r2SCAN meta-GGA run on cubic Laves phase lanthanum dialuminide (space group Fd-3m, cubic) finished: mean atomic volume = 22.4 Å3/atom
DFT (PBEsol) run on rock-salt NbC (space group Fm-3m) (remark: doubtful) finished: resistivity ρ at 300 K = 18.0 micro-ohm cm [experiment: resistivity = 35 μΩ cm (298 K)]
revTPSS run on ω-titanium finished: mean atomic volume = 16.7 Å3/atom [experiment: Ti (P63/mmc): volume = 17.66 Å³/atom (diffraction)]
DFT (PBEsol) run on TiIrAl (space group I4mm) finished: c13 = 152.3 GPa, c33 = 185.9 GPa, c44 = 113.2 GPa, directionally averaged bare plasma frequency = 3.291 eV, intraband plasma frequency ωp (E ∥ ab) = 2.990 eV, Drude ħω_p (c-axis component) = 3.823 eV
DFT (PBEsol) run on silver hexachloroplatinate(IV) (Ag2PtCl6) (space group Fm-3m, cubic) finished: formation energy = -0.31 eV per atom
DFT-LDA run on iridium (Ir), biaxial ε∥ = +1.5%, (001) plane finished: mean atomic volume = 14.2 Å3/atom [experiment: unstrained Ir (Fm-3m): volume = 14.15 Å³/atom (diffraction)]
PET-OMAD-S (machine-learned potential) run on LaYRu6B4 (space group P6/mmm) finished: Debye temperature from elastic constants = 429.3 K
PET-OMAD-S (machine-learned potential) run on N2NbTi (space group P-6m2, hexagonal) finished: bulk elastic modulus = 275 GPa
DFT (PBEsol) run on rock-salt magnesium selenide, -1.5% axial strain in the [110] direction finished: mean atomic volume = 20.1 Å3/atom
PET-OMat-S (machine-learned potential) run on rock-salt SnS (space group Fm-3m) finished: formation energy = -0.42 eV per atom [experiment: SnS (Pnma): formation enthalpy = -100 kJ/mol (298 K)]
DFT-LDA run on OSn2 (space group P-3m1, trigonal) finished: DOS within ~0.2 eV of EF = 0.424 states/eV per atom, mean magnitude of the group velocity on the Fermi surface = 9.265 10⁵ m/s
DFT (PBE) run on hexagonal zinc(II) sulfide finished: mean atomic volume = 20.2 Å3/atom [experiment: volume = 19.81 Å³/atom (diffraction)]
DFT (PBE) run on Cd3MgS4 (space group P-4m2, tetragonal) finished: mean atomic volume = 25.3 Å3/atom
DFT (PBEsol) run on ClHNa2 (space group P4/mmm, tetragonal) finished: harmonic mean of the directional hole effective masses = 1.242 m_e, Hill-averaged shear modulus GH = 16.16 GPa, aggregate Young's modulus Y (VRH) = 39.79 GPa, largest normal-mode wavenumber at the simulation cell's Brillouin-zone center = 559.8 cm⁻¹, polycrystalline Poisson's ratio ν (Hill average) = 0.231, longitudinal sound velocity vl (polycrystalline) = 5.107 km/s
r2SCAN meta-GGA run on antiperovskite AlNSc3 finished: mean atomic volume = 17.1 Å3/atom
PET-OMAD-S (machine-learned potential) run on Ca4SSe3 (space group Pm-3m, cubic) finished: bulk elastic modulus = 52 GPa